Crystal, Symmetry, measured, Method, Volume of the MLFF-optimized structure without DFT optimization [A^3/atom], "MLIP formation energy (MLIP-relaxed structure, no DFT relaxation) [eV per atom]", "MLP-predicted formation energy with respect to competing phases for a structure relaxed by the MLP only, without DFT [meV/atom]"
BiLi₃O₄, "Cmmm, no. 65", -, "a learned potential, on a structure that the potential relaxed and DFT didn't", 9.99, -1.670, 42
Ni₃O₅Si, "P3̄1m, no. 162", -, "a learned potential, on a structure that the potential relaxed and DFT didn't", 11.67, -1.744, 168
sodium peroxide (NaO), "P6̄2m, no. 189", "volume = 12.40 Å³/atom (diffraction), formation enthalpy = -504.6 kJ/mol for Na2O2 (298 K)", "a learned potential, on a structure that the potential relaxed and DFT didn't", 12.12, -1.286, -140
sodium barium orthovanadate (NaBaVO₄), "P1, no. 1", -, "a learned potential, on a structure that the potential relaxed and DFT didn't", 15.27, -2.766, 34